Relaxed structures from a DFT study of Ru on Dy's site in Dy2O3 (Ia-3)

They can include metastable forms and reference structures, such as a clean host or a free molecule. Learned potentials proposed many of the starting structures, and made any amorphous part.

A periodic cell (Dy31O48Ru, charge -5), relaxed in r2SCAN with forces of up to 0.18 eV/Å left:
80
Lattice="0 0 -10.5989 0 10.5989 0 10.5989 0 0" pbc="T T T"
Dy 5.243 5.263 -10.588
Dy 7.913 7.597 -10.583
Dy 2.554 2.849 -10.472
Dy 2.601 8.378 -10.528
Ru 1.331 0.287 -10.257
O 4.098 1.553 -9.565
O 6.788 3.918 -9.576
O 1.466 6.661 -9.554
O 8.85 9.042 -9.328
O 1.013 3.918 -9.205
O 6.31 6.749 -9.214
O 4.363 9.117 -9.218
O 6.673 0.982 -9.144
O 9.279 1.724 -9.098
O 9.189 6.261 -9.145
O 3.946 4.288 -9.028
O 1.439 9.297 -8.767
Dy 5.388 2.641 -8.285
Dy 10.512 7.951 -8.282
Dy 2.942 0.14 -8.128
Dy 8.31 0.027 -8.01
Dy 2.288 5.318 -7.969
Dy 7.622 5.264 -7.972
Dy 0.113 2.503 -7.741
Dy 5.307 7.993 -7.601
O 9.244 4.242 -6.811
O 3.932 6.35 -6.796
O 6.677 9.585 -6.771
O 1.422 1.003 -6.68
O 1.018 6.766 -6.667
O 4.29 1.548 -6.647
O 6.397 3.823 -6.636
O 9.558 9.086 -6.605
O 6.803 6.667 -6.352
O 9.147 1.36 -6.293
O 1.533 3.913 -6.349
O 3.838 9.188 -6.305
Dy 2.629 2.269 -5.272
Dy 7.998 2.969 -5.309
Dy 0.005 5.254 -5.34
Dy 5.289 5.29 -5.31
Dy 2.632 7.614 -5.325
Dy 7.951 8.301 -5.307
Dy 0.018 10.589 -5.28
Dy 5.247 10.586 -5.312
O 6.766 1.37 -4.294
O 3.795 3.936 -4.257
O 9.075 6.635 -4.297
O 1.475 9.194 -4.289
O 0.996 1.504 -3.956
O 6.324 9.065 -3.964
O 9.541 3.832 -3.949
O 4.247 6.777 -3.948
O 3.901 1.033 -3.789
O 6.661 4.249 -3.808
O 1.372 6.301 -3.842
O 9.203 9.519 -3.788
Dy 5.266 2.634 -3
Dy 0.01 7.924 -3.011
Dy 7.585 0 -2.66
Dy 8.283 5.298 -2.652
Dy 2.977 5.294 -2.601
Dy 2.267 10.533 -2.505
Dy 10.567 2.646 -2.313
Dy 5.304 7.909 -2.325
O 9.04 1.259 -1.74
O 4.029 9.492 -1.631
O 1.34 4.341 -1.501
O 6.646 6.279 -1.499
O 1.196 8.826 -1.507
O 6.255 1.459 -1.422
O 4.258 3.796 -1.39
O 9.498 6.808 -1.405
O 1.56 1.591 -1.319
O 6.809 9.192 -1.086
O 9.078 3.983 -1.043
O 3.818 6.658 -1.038
Dy 7.961 2.274 -0.059
Dy 5.223 0.008 -0.045
Dy 0.009 5.33 -0.023

A periodic cell (Dy31O48Ru, charge -4, atomic moments summing to 1 μB), relaxed in r2SCAN with forces of up to 0.11 eV/Å left:
80
Lattice="0 0 -10.5989 0 10.5989 0 10.5989 0 0" pbc="T T T"
Dy 7.929 7.603 -10.588
Dy 2.584 2.939 -10.479
Dy 2.596 8.36 -10.549
Ru 1.211 0.328 -10.236
O 4.046 1.511 -9.603
O 6.788 3.92 -9.58
O 1.474 6.676 -9.542
O 8.869 9.056 -9.338
O 1.015 3.928 -9.198
O 6.316 6.766 -9.222
O 4.314 9.134 -9.211
O 6.667 0.997 -9.125
O 9.298 1.7 -9.095
O 9.195 6.266 -9.136
O 3.94 4.29 -9.049
O 1.368 9.371 -8.845
Dy 5.362 2.643 -8.304
Dy 10.507 7.946 -8.278
Dy 2.936 0.143 -8.104
Dy 8.307 0.02 -7.999
Dy 2.288 5.322 -7.952
Dy 7.616 5.262 -7.968
Dy 0.094 2.527 -7.721
Dy 5.298 7.987 -7.609
O 9.238 4.233 -6.806
O 3.933 6.348 -6.794
O 6.667 9.572 -6.781
O 1.405 1.012 -6.679
O 4.27 1.54 -6.67
O 1.017 6.768 -6.664
O 6.38 3.807 -6.647
O 9.549 9.084 -6.607
O 6.793 6.659 -6.355
O 9.14 1.363 -6.29
O 1.529 3.917 -6.34
O 3.813 9.203 -6.33
Dy 2.632 2.274 -5.275
Dy 7.989 2.967 -5.298
Dy 0 5.248 -5.332
Dy 5.292 5.285 -5.305
Dy 2.635 7.609 -5.327
Dy 7.937 8.291 -5.307
Dy -0.001 10.586 -5.279
Dy 5.253 10.585 -5.323
O 6.76 1.368 -4.292
O 9.062 6.617 -4.299
O 1.469 9.191 -4.313
O 3.793 3.932 -4.247
O 6.313 9.074 -3.961
O 1.019 1.479 -3.929
O 9.564 3.804 -3.927
O 4.25 6.784 -3.94
O 3.904 1.017 -3.807
O 6.661 4.239 -3.803
O 1.37 6.291 -3.844
O 9.197 9.511 -3.793
Dy 5.261 2.626 -2.99
Dy 10.597 7.908 -3.028
Dy 7.598 0.009 -2.665
Dy 2.984 5.31 -2.608
Dy 8.286 5.281 -2.647
Dy 2.277 10.5 -2.574
Dy 0.009 2.625 -2.298
Dy 5.299 7.93 -2.315
O 9.069 1.256 -1.739
O 1.244 8.779 -1.561
O 4.013 9.531 -1.572
O 1.372 4.316 -1.474
O 6.649 6.296 -1.512
O 6.279 1.466 -1.411
O 4.26 3.813 -1.382
O 9.505 6.801 -1.406
O 1.669 1.523 -1.259
O 6.813 9.199 -1.083
O 9.105 3.975 -1.035
O 3.818 6.676 -1.029
Dy 7.983 2.279 -0.055
Dy 5.288 0 -0.024
Dy 0.008 5.339 -0.022
Dy 5.268 5.282 0.001

A periodic cell (Dy31O48Ru, charge -1, atomic moments summing to 2 μB), relaxed in r2SCAN:
80
Lattice="0 0 -10.5989 0 10.5989 0 10.5989 0 0" pbc="T T T"
Dy 0.051 0.074 -10.581
Dy 2.598 2.977 -10.554
Dy 5.278 5.327 -10.586
Dy 10.594 5.349 -10.596
Dy 7.944 7.621 -10.573
Dy 2.706 8.345 -10.565
Dy 5.339 10.518 -10.566
O 3.837 1.297 -9.658
O 6.775 3.925 -9.571
O 9.142 9.254 -9.554
O 1.506 6.746 -9.544
O 4.459 8.88 -9.395
O 9.525 1.533 -9.236
O 0.987 3.887 -9.228
O 6.396 6.741 -9.209
O 6.681 1.049 -9.104
O 3.901 4.243 -9.11
O 9.259 6.394 -9.066
O 1.444 9.744 -9.092
Dy 5.285 2.646 -8.327
Dy 0.05 8.023 -8.284
Ru 2.633 0.641 -8.178
Dy 8.301 0.01 -7.952
Dy 7.617 5.296 -7.959
Dy 2.284 5.312 -7.947
Dy 0.045 2.617 -7.637
Dy 5.255 7.971 -7.595
O 4.057 1.543 -6.825
O 9.235 4.232 -6.81
O 3.909 6.285 -6.796
O 6.691 9.565 -6.826
O 1.328 0.899 -6.733
O 6.33 3.756 -6.687
O 1.029 6.798 -6.673
O 9.542 9.095 -6.663
O 9.116 1.365 -6.342
O 1.475 3.916 -6.346
O 6.792 6.643 -6.335
O 3.98 9.044 -6.114
Dy 5.249 10.582 -5.383
Dy 2.618 2.305 -5.3
Dy 7.953 2.981 -5.309
Dy 5.283 5.276 -5.31
Dy 10.577 5.306 -5.311
Dy 2.662 7.589 -5.282
Dy 7.92 8.284 -5.307
Dy 10.563 10.558 -5.254
O 6.786 1.382 -4.274
O 3.785 3.901 -4.256
O 9.089 6.673 -4.251
O 1.473 9.202 -4.227
O 6.329 9.126 -3.95
O 3.914 1.052 -3.859
O 1.014 1.496 -3.936
O 9.539 3.816 -3.931
O 4.26 6.737 -3.906
O 6.66 4.245 -3.803
O 1.347 6.313 -3.772
O 9.204 9.524 -3.788
Dy 5.287 2.63 -2.99
Dy 10.596 7.946 -2.965
Dy 7.594 0.012 -2.669
Dy 2.31 10.597 -2.664
Dy 2.988 5.28 -2.631
Dy 8.268 5.308 -2.648
Dy 10.586 2.672 -2.316
Dy 5.292 7.951 -2.329
O 9.224 1.077 -1.516
O 1.361 4.261 -1.465
O 6.656 6.348 -1.492
O 3.939 9.574 -1.534
O 6.344 1.482 -1.382
O 4.243 3.79 -1.357
O 9.523 6.813 -1.363
O 1.042 9.132 -1.355
O 1.498 1.403 -1.104
O 3.779 6.682 -1.056
O 6.831 9.212 -1.082
O 9.096 3.957 -1.04
Dy 7.934 2.317 -0.02

A periodic cell (Dy31O48Ru, charge +1, atomic moments summing to 2 μB), relaxed in r2SCAN with forces of up to 0.15 eV/Å left:
80
Lattice="0 0 -10.5989 0 10.5989 0 10.5989 0 0" pbc="T T T"
Dy 0.044 0.05 -10.575
Dy 5.301 0.013 -10.592
Dy 7.956 7.628 -10.587
Dy 2.674 8.327 -10.571
O 9.171 9.246 -9.552
O 6.787 3.933 -9.548
O 1.503 6.704 -9.547
O 3.545 1.281 -9.411
O 9.545 1.506 -9.222
O 1.024 3.829 -9.234
O 6.312 6.827 -9.224
O 6.65 1.059 -9.107
O 3.917 4.221 -9.102
O 9.226 6.376 -9.085
O 4.258 9.237 -9.145
O 1.552 9.638 -8.998
Dy 5.287 2.638 -8.276
Dy 0.037 7.966 -8.278
Ru 3.04 0.001 -7.953
Dy 8.296 0 -7.951
Dy 2.305 5.299 -7.951
Dy 7.61 5.3 -7.951
Dy 0.038 2.632 -7.626
Dy 5.287 7.962 -7.627
O 1.553 0.962 -6.906
O 4.259 1.361 -6.758
O 9.226 4.222 -6.818
O 3.917 6.379 -6.8
O 6.649 9.541 -6.795
O 6.313 3.773 -6.678
O 1.024 6.77 -6.669
O 9.545 9.093 -6.681
O 3.543 9.318 -6.494
O 9.171 1.353 -6.351
O 1.503 3.895 -6.355
O 6.786 6.667 -6.353
Dy 2.675 2.272 -5.332
Dy 7.957 2.971 -5.315
Dy 5.295 5.307 -5.302
Dy 10.588 5.277 -5.302
Dy 2.603 7.595 -5.304
Dy 7.952 8.278 -5.302
Dy 0.044 10.549 -5.328
Dy 5.301 10.586 -5.311
O 6.776 1.346 -4.291
O 3.802 3.916 -4.271
O 9.107 6.668 -4.251
O 1.506 9.21 -4.222
O 1.058 1.491 -3.984
O 9.538 3.791 -3.938
O 4.241 6.811 -3.936
O 6.343 9.096 -3.926
O 3.933 1.03 -3.833
O 6.67 4.244 -3.818
O 1.364 6.338 -3.811
O 9.246 9.564 -3.823
Dy 5.294 2.651 -3.002
Dy 10.597 7.949 -2.973
Dy 2.315 0 -2.652
Dy 7.614 0 -2.652
Dy 2.99 5.3 -2.652
Dy 8.279 5.299 -2.652
Dy 10.597 2.65 -2.332
Dy 5.294 7.948 -2.301
O 9.246 1.035 -1.481
O 1.364 4.261 -1.493
O 6.67 6.355 -1.486
O 3.933 9.569 -1.472
O 6.343 1.503 -1.377
O 4.241 3.788 -1.368
O 9.537 6.809 -1.366
O 1.057 9.108 -1.321
O 1.506 1.389 -1.082
O 9.107 3.93 -1.053
O 3.803 6.683 -1.033
O 6.776 9.253 -1.014
Dy 7.952 2.321 -0.002
Dy 2.603 3.004 0
Dy 5.295 5.292 -0.002
Dy 10.588 5.322 -0.003

A periodic cell (Dy31O48Ru, charge +3, atomic moments summing to 1.9 μB), relaxed in r2SCAN:
80
Lattice="0 0 -10.5989 0 10.5989 0 10.5989 0 0" pbc="T T T"
Dy 7.965 7.623 -10.595
Dy 2.688 8.307 -10.594
O 6.781 3.934 -9.54
O 1.495 6.74 -9.527
O 9.191 9.241 -9.546
O 3.519 1.202 -9.293
O 9.54 1.505 -9.235
O 1.022 3.849 -9.243
O 6.305 6.839 -9.235
O 6.638 1.061 -9.104
O 3.915 4.186 -9.105
O 9.216 6.369 -9.078
O 4.19 9.298 -9.107
O 1.582 9.714 -8.914
Dy 5.319 2.666 -8.262
Dy 10.586 7.921 -8.255
Ru 2.976 0.001 -7.952
Dy 8.299 0.001 -7.951
Dy 2.31 5.299 -7.951
Dy 7.606 5.299 -7.951
Dy 10.586 2.679 -7.648
Dy 5.318 7.933 -7.642
O 1.582 0.886 -6.99
O 4.19 1.3 -6.797
O 9.217 4.23 -6.824
O 3.914 6.413 -6.798
O 6.637 9.538 -6.798
O 6.305 3.76 -6.668
O 1.022 6.75 -6.66
O 9.539 9.094 -6.668
O 3.514 9.396 -6.613
O 9.191 1.359 -6.356
O 1.495 3.859 -6.375
O 6.781 6.665 -6.362
Dy 5.365 0.015 -5.276
Dy 2.688 2.292 -5.308
Dy 7.965 2.976 -5.307
Dy 5.296 5.311 -5.297
Dy 10.584 5.266 -5.297
Dy 2.579 7.567 -5.282
Dy 7.951 8.26 -5.302
Dy 10.59 10.538 -5.277
O 6.794 1.348 -4.289
O 3.796 3.908 -4.277
O 9.12 6.666 -4.25
O 1.528 9.216 -4.243
O 1.075 1.493 -3.996
O 9.541 3.787 -3.935
O 4.237 6.808 -3.936
O 6.345 9.107 -3.93
O 3.953 1.035 -3.841
O 6.668 4.246 -3.821
O 1.381 6.337 -3.822
O 9.254 9.558 -3.81
Dy 5.301 2.662 -2.99
Dy 0.003 7.937 -2.963
Dy 2.339 0 -2.652
Dy 7.625 -0.001 -2.652
Dy 3.001 5.299 -2.652
Dy 8.278 5.3 -2.652
Dy 0.003 2.662 -2.341
Dy 5.301 7.937 -2.313
O 9.254 1.042 -1.494
O 1.381 4.262 -1.48
O 6.668 6.353 -1.483
O 3.953 9.564 -1.465
O 6.345 1.493 -1.374
O 4.237 3.791 -1.368
O 9.541 6.813 -1.369
O 1.075 9.107 -1.309
O 1.528 1.384 -1.062
O 9.12 3.933 -1.054
O 3.796 6.691 -1.027
O 6.795 9.251 -1.015
Dy 10.591 0.061 -0.027
Dy 7.951 2.338 -0.003
Dy 2.58 3.032 -0.022
Dy 5.296 5.289 -0.007
Dy 10.584 5.333 -0.007
Dy 5.364 10.584 -0.028

A periodic cell (Dy31O48Ru, charge -3), relaxed in r2SCAN:
80
Lattice="0 0 -10.5989 0 10.5989 0 10.5989 0 0" pbc="T T T"
Dy 5.267 5.305 -10.593
Dy 0.007 5.359 -10.595
Dy 7.954 7.617 -10.567
Dy 5.353 10.506 -10.554
Dy 0.124 0.101 -10.525
Dy 2.707 8.364 -10.539
Dy 2.56 2.905 -10.445
O 4.028 1.424 -9.897
O 6.78 3.911 -9.586
O 9.148 9.251 -9.55
O 1.516 6.749 -9.54
O 4.499 8.83 -9.403
O 9.509 1.523 -9.233
O 0.929 3.953 -9.2
O 6.416 6.723 -9.207
O 6.708 1.02 -9.093
O 3.903 4.312 -9.114
O 9.261 6.398 -9.071
O 1.444 9.697 -9.088
Dy 5.227 2.594 -8.375
Ru 2.623 0.865 -8.253
Dy 0.07 8.043 -8.281
Dy 7.627 5.261 -7.963
Dy 8.314 0.002 -7.946
Dy 2.271 5.291 -7.94
Dy 0.185 2.5 -7.677
Dy 5.265 7.945 -7.585
O 4.156 1.519 -6.794
O 9.238 4.237 -6.799
O 3.906 6.273 -6.785
O 6.703 9.537 -6.831
O 6.342 3.755 -6.7
O 1.034 6.798 -6.665
O 1.32 0.812 -6.646
O 9.535 9.068 -6.649
O 9.114 1.347 -6.337
O 1.483 3.918 -6.303
O 6.796 6.621 -6.333
O 4.008 9.011 -6.091
Dy 2.617 2.232 -5.377
Dy 5.258 10.588 -5.408
Dy 7.967 2.974 -5.34
Dy 5.275 5.235 -5.321
Dy 10.578 5.278 -5.324
Dy 2.666 7.575 -5.271
Dy 7.924 8.263 -5.299
Dy 10.574 10.566 -5.249
O 6.8 1.367 -4.283
O 3.789 3.87 -4.267
O 9.09 6.653 -4.244
O 1.485 9.182 -4.207
O 6.338 9.11 -3.951
O 3.924 1.021 -3.862
O 1.018 1.486 -3.916
O 9.536 3.803 -3.929
O 4.269 6.709 -3.905
O 6.664 4.229 -3.807
O 1.351 6.302 -3.769
O 9.204 9.481 -3.77
Dy 5.279 2.61 -2.986
Dy 0.009 7.938 -2.957
Dy 2.32 10.594 -2.66
Dy 7.612 10.597 -2.669
Dy 2.994 5.242 -2.621
Dy 8.268 5.293 -2.649
Dy 0.003 2.665 -2.313
Dy 5.294 7.938 -2.332
O 9.24 1.073 -1.516
O 1.349 4.267 -1.461
O 6.663 6.343 -1.497
O 3.949 9.551 -1.536
O 6.383 1.464 -1.402
O 4.279 3.806 -1.383
O 9.517 6.812 -1.368
O 1.052 9.13 -1.354
O 1.497 1.403 -1.142
O 3.775 6.676 -1.062
O 6.856 9.189 -1.107
O 9.094 3.956 -1.037
Dy 7.94 2.3 -0.017

A periodic cell (Dy31O48Ru, charge -3, atomic moments summing to 1.9 μB), relaxed in r2SCAN with forces of up to 0.17 eV/Å left:
80
Lattice="0 0 -10.5989 0 10.5989 0 10.5989 0 0" pbc="T T T"
Dy 5.27 5.283 -10.579
Dy 7.937 7.612 -10.574
Dy 2.685 8.307 -10.558
Dy 5.313 10.521 -10.564
Dy 0.147 0.115 -10.475
Dy 2.538 2.93 -10.499
O 3.925 1.394 -9.758
O 6.772 3.905 -9.564
O 1.502 6.681 -9.573
O 9.117 9.242 -9.543
O 4.455 8.864 -9.396
O 9.451 1.538 -9.232
O 0.931 3.949 -9.23
O 6.389 6.733 -9.207
O 6.669 1.016 -9.099
O 3.896 4.261 -9.098
O 9.238 6.362 -9.112
O 1.391 9.474 -9.098
Ru 2.378 0.752 -8.485
Dy 5.246 2.588 -8.299
Dy 0.022 7.963 -8.294
Dy 2.28 5.293 -7.955
Dy 7.616 5.279 -7.958
Dy 8.293 10.596 -7.958
Dy 0.12 2.554 -7.693
Dy 5.258 7.981 -7.583
O 9.249 4.257 -6.8
O 3.914 6.29 -6.799
O 6.712 9.545 -6.806
O 1.364 0.96 -6.702
O 6.387 3.819 -6.707
O 1.038 6.779 -6.669
O 9.557 9.084 -6.667
O 4.487 1.68 -6.49
O 9.114 1.351 -6.355
O 1.518 3.91 -6.333
O 6.796 6.654 -6.331
O 4.001 9.047 -6.092
Dy 2.697 2.253 -5.361
Dy 7.962 2.974 -5.339
Dy 0.004 5.267 -5.32
Dy 5.29 5.253 -5.325
Dy 2.677 7.582 -5.286
Dy 7.949 8.275 -5.301
Dy 0.01 10.577 -5.297
Dy 5.294 10.589 -5.34
O 9.112 6.66 -4.26
O 6.855 1.363 -4.224
O 3.797 3.895 -4.247
O 1.488 9.19 -4.245
O 1.032 1.485 -3.952
O 9.536 3.802 -3.944
O 4.271 6.724 -3.908
O 6.392 9.079 -3.909
O 3.935 1.02 -3.788
O 6.668 4.238 -3.817
O 1.366 6.312 -3.771
O 9.242 9.526 -3.794
Dy 5.297 2.613 -2.986
Dy 0.017 7.952 -2.972
Dy 8.27 5.301 -2.666
Dy 2.309 10.586 -2.668
Dy 2.997 5.248 -2.627
Dy 7.639 10.587 -2.637
Dy 10.588 2.64 -2.338
Dy 5.299 7.931 -2.32
O 9.245 1.067 -1.488
O 1.337 4.254 -1.497
O 6.659 6.326 -1.492
O 3.935 9.537 -1.532
O 6.357 1.456 -1.385
O 4.271 3.785 -1.372
O 9.51 6.823 -1.389
O 1.056 9.126 -1.364
O 1.496 1.406 -1.18
O 9.075 3.947 -1.066
O 3.787 6.649 -1.057
O 6.825 9.193 -1.071
Dy 7.919 2.306 -0.02
Dy 10.588 5.342 -0.029

A periodic cell (Dy31O48Ru, charge -2, atomic moments summing to 1 μB), relaxed in r2SCAN:
80
Lattice="0 0 -10.5989 0 10.5989 0 10.5989 0 0" pbc="T T T"
Dy 5.278 5.304 -10.587
Dy 7.952 7.612 -10.573
Dy 2.705 8.345 -10.552
Dy 5.344 10.523 -10.571
Dy 0.105 0.078 -10.537
Dy 2.595 2.948 -10.524
O 3.935 1.375 -9.774
O 6.782 3.91 -9.576
O 1.513 6.728 -9.55
O 9.144 9.244 -9.556
O 4.467 8.883 -9.389
O 9.524 1.523 -9.233
O 0.973 3.901 -9.226
O 6.399 6.731 -9.211
O 6.701 1.026 -9.103
O 3.904 4.261 -9.106
O 9.258 6.377 -9.079
O 1.431 9.669 -9.081
Dy 5.261 2.599 -8.343
Dy 0.057 8.015 -8.288
Ru 2.663 0.681 -8.207
Dy 7.62 5.273 -7.962
Dy 8.311 10.596 -7.953
Dy 2.284 5.3 -7.949
Dy 0.09 2.575 -7.651
Dy 5.263 7.964 -7.591
O 4.162 1.519 -6.769
O 9.246 4.228 -6.807
O 3.912 6.279 -6.796
O 6.704 9.548 -6.825
O 1.307 0.92 -6.706
O 6.345 3.759 -6.692
O 1.037 6.79 -6.67
O 9.548 9.078 -6.661
O 9.107 1.354 -6.341
O 1.492 3.912 -6.335
O 6.799 6.632 -6.337
O 3.998 9.026 -6.099
Dy 5.262 10.582 -5.387
Dy 2.633 2.258 -5.343
Dy 7.959 2.974 -5.322
Dy 5.286 5.256 -5.318
Dy 10.588 5.287 -5.315
Dy 2.67 7.577 -5.278
Dy 7.931 8.271 -5.305
Dy 10.582 10.563 -5.271
O 6.799 1.372 -4.27
O 3.793 3.885 -4.263
O 9.098 6.659 -4.251
O 1.484 9.192 -4.229
O 1.024 1.483 -3.928
O 9.543 3.803 -3.933
O 4.268 6.72 -3.906
O 6.35 9.107 -3.944
O 3.925 1.034 -3.847
O 6.665 4.236 -3.805
O 1.355 6.306 -3.771
O 9.216 9.51 -3.787
Dy 5.288 2.618 -2.989
Dy 0.008 7.942 -2.965
Dy 7.613 -0.001 -2.666
Dy 8.274 5.295 -2.651
Dy 2.318 10.59 -2.663
Dy 2.996 5.26 -2.629
Dy 10.597 2.655 -2.318
Dy 5.299 7.938 -2.329
O 9.24 1.064 -1.508
O 1.359 4.256 -1.474
O 6.664 6.335 -1.493
O 3.946 9.553 -1.535
O 6.369 1.473 -1.393
O 4.255 3.788 -1.367
O 9.526 6.807 -1.371
O 1.052 9.127 -1.357
O 1.503 1.397 -1.121
O 3.785 6.67 -1.054
O 6.845 9.195 -1.093
O 9.098 3.948 -1.043
Dy 7.942 2.303 -0.018
Dy 0.003 5.342 -0.003

A periodic cell (Dy31O48Ru, charge -2, atomic moments summing to 2.9 μB), relaxed in r2SCAN with forces of up to 0.13 eV/Å left:
80
Lattice="0 0 -10.5989 0 10.5989 0 10.5989 0 0" pbc="T T T"
Dy 2.579 2.987 -10.556
Dy 5.285 5.295 -10.58
Dy 7.938 7.605 -10.58
Dy 2.685 8.298 -10.562
Dy 5.326 10.512 -10.571
Dy 0.096 0.058 -10.528
O 3.865 1.356 -9.72
O 6.787 3.909 -9.567
O 1.504 6.67 -9.568
O 9.108 9.236 -9.552
O 4.438 8.883 -9.389
O 9.508 1.522 -9.228
O 0.962 3.906 -9.24
O 6.386 6.739 -9.21
O 6.674 1.026 -9.101
O 3.904 4.239 -9.101
O 9.242 6.354 -9.11
O 1.368 9.486 -9.124
Ru 2.485 0.695 -8.39
Dy 5.282 2.611 -8.289
Dy 0.021 7.958 -8.292
Dy 2.291 5.298 -7.952
Dy 7.613 5.291 -7.958
Dy 8.3 10.595 -7.954
Dy 0.058 2.623 -7.654
Dy 5.257 7.986 -7.586
O 1.344 0.964 -6.762
O 9.254 4.251 -6.806
O 3.917 6.291 -6.803
O 6.709 9.554 -6.809
O 6.387 3.815 -6.705
O 1.039 6.775 -6.67
O 9.557 9.088 -6.67
O 4.434 1.677 -6.521
O 9.117 1.363 -6.35
O 1.509 3.905 -6.342
O 6.795 6.656 -6.334
O 3.989 9.06 -6.108
Dy 2.694 2.275 -5.329
Dy 7.957 2.977 -5.322
Dy 0.005 5.28 -5.306
Dy 5.294 5.266 -5.323
Dy 2.676 7.59 -5.292
Dy 7.94 8.278 -5.304
Dy 5.286 10.593 -5.347
Dy 10.597 10.568 -5.289
O 9.107 6.659 -4.262
O 6.842 1.37 -4.229
O 3.796 3.9 -4.248
O 1.485 9.197 -4.248
O 1.036 1.48 -3.948
O 9.543 3.798 -3.938
O 4.268 6.732 -3.913
O 6.382 9.085 -3.914
O 3.932 1.03 -3.788
O 6.667 4.241 -3.814
O 1.364 6.314 -3.774
O 9.238 9.533 -3.801
Dy 5.302 2.616 -2.984
Dy 0.01 7.947 -2.979
Dy 8.275 5.296 -2.662
Dy 2.312 10.585 -2.662
Dy 2.998 5.266 -2.638
Dy 7.624 10.587 -2.647
Dy 10.59 2.637 -2.329
Dy 5.298 7.933 -2.323
O 9.244 1.049 -1.493
O 1.352 4.248 -1.497
O 6.661 6.324 -1.495
O 3.935 9.541 -1.527
O 6.359 1.465 -1.378
O 4.255 3.783 -1.364
O 9.519 6.811 -1.387
O 1.049 9.119 -1.373
O 1.5 1.395 -1.123
O 9.087 3.934 -1.063
O 3.792 6.647 -1.057
O 6.82 9.195 -1.069
Dy 7.935 2.299 -0.014
Dy 10.588 5.333 -0.025

A periodic cell (Dy31O48Ru, atomic moments summing to 1 μB), relaxed in r2SCAN with forces of up to 0.17 eV/Å left:
80
Lattice="0 0 -10.5989 0 10.5989 0 10.5989 0 0" pbc="T T T"
Dy 0.048 0.037 -10.567
Dy 5.272 0.023 -10.568
Dy 2.627 2.991 -10.591
Dy 5.293 5.298 -10.597
Dy 7.949 7.627 -10.588
Dy 2.665 8.336 -10.559
O 6.787 3.931 -9.556
O 9.154 9.242 -9.553
O 3.672 1.329 -9.503
O 1.503 6.693 -9.55
O 9.55 1.506 -9.224
O 1.03 3.82 -9.234
O 6.318 6.82 -9.225
O 4.254 9.195 -9.165
O 6.665 1.053 -9.104
O 3.917 4.243 -9.103
O 9.226 6.368 -9.09
O 1.492 9.617 -9.032
Dy 5.268 2.62 -8.292
Dy 0.042 7.975 -8.282
Ru 3.043 -0.001 -7.952
Dy 8.298 0 -7.951
Dy 2.304 5.299 -7.951
Dy 7.602 5.299 -7.951
Dy 0.042 2.624 -7.621
Dy 5.269 7.979 -7.611
O 1.492 0.983 -6.872
O 9.226 4.231 -6.813
O 3.917 6.356 -6.799
O 6.666 9.546 -6.798
O 4.255 1.403 -6.739
O 6.317 3.779 -6.678
O 1.03 6.779 -6.669
O 9.55 9.093 -6.679
O 1.503 3.906 -6.353
O 3.67 9.272 -6.402
O 9.154 1.357 -6.349
O 6.787 6.668 -6.347
Dy 2.666 2.263 -5.345
Dy 7.949 2.972 -5.316
Dy 5.293 5.301 -5.305
Dy 10.592 5.282 -5.303
Dy 2.626 7.608 -5.312
Dy 7.949 8.286 -5.3
Dy 0.049 10.562 -5.337
Dy 5.272 10.576 -5.334
O 6.78 1.357 -4.277
O 3.799 3.915 -4.27
O 9.104 6.668 -4.253
O 1.497 9.211 -4.225
O 1.05 1.489 -3.968
O 9.539 3.794 -3.937
O 4.244 6.805 -3.933
O 6.339 9.095 -3.929
O 3.926 1.032 -3.828
O 6.67 4.248 -3.814
O 1.362 6.338 -3.806
O 9.238 9.56 -3.819
Dy 5.293 2.644 -3.006
Dy 10.596 7.951 -2.977
Dy 2.31 0 -2.652
Dy 7.606 0 -2.652
Dy 2.988 5.3 -2.652
Dy 8.282 5.299 -2.652
Dy 10.597 2.648 -2.327
Dy 5.293 7.956 -2.298
O 9.238 1.039 -1.485
O 1.362 4.261 -1.498
O 6.67 6.351 -1.49
O 3.926 9.567 -1.476
O 6.34 1.504 -1.375
O 4.244 3.795 -1.371
O 9.539 6.805 -1.367
O 1.05 9.11 -1.336
O 1.497 1.388 -1.078
O 9.104 3.931 -1.051
O 3.799 6.684 -1.034
O 6.781 9.242 -1.028
Dy 7.949 2.313 -0.003
Dy 10.592 5.316 -0.001
